DFT results

crystal & space group & system & functional & formation energy [eV per atom] & observed \\
\hline
GaFe₂La₂Ge₂Si & P1 & - & DFT (r2SCAN) & -0.59 & - \\
magnesium scandium titanium sulfide Mg₄Sc₅Ti₃S₁₆ & R3̄m & - & DFT (r2SCAN) & -1.88 & - \\
barium nickel iron nitride BaNi₂Fe₂N₄ & Pm & - & DFT (r2SCAN) & -0.27 & - \\
SbSe₂ & C2/m & treated as non-magnetic & r²SCAN+rVV10 & -0.22 & - \\
magnesium palladium titanium oxide Mg₂Pd₃Ti₂O₁₂ & P1̄ & - & r²SCAN+U & -1.93 & - \\
indium gallium oxide InGa₃O₆ & R3 & - & DFT (r2SCAN) & -1.99 & - \\
lithium cobalt oxide Li₅CoO₄ & P2/c & - & DFT (r2SCAN) & -1.80 & - \\
KFe₂Ge₃O₁₁H₃ & P6₃/m & - & r²SCAN+U & -1.68 & - \\
Ti3AlP4 & P3m1 & - & r²SCAN+rVV10 & -1.10 & - \\
BaBi2O6 & P-31m & - & DFT (r2SCAN) & -1.49 & - \\
CaSiO3 & Imma & - & DFT (r2SCAN) & -3.08 & CaSiO3 (P-1): formation enthalpy = -1635 kJ/mol (298 K, Kubaschewski's thermochemical tables) \\
ZrTiWMn₃ intermetallic & P6₃mc & - & DFT (r2SCAN) & -0.07 & - \\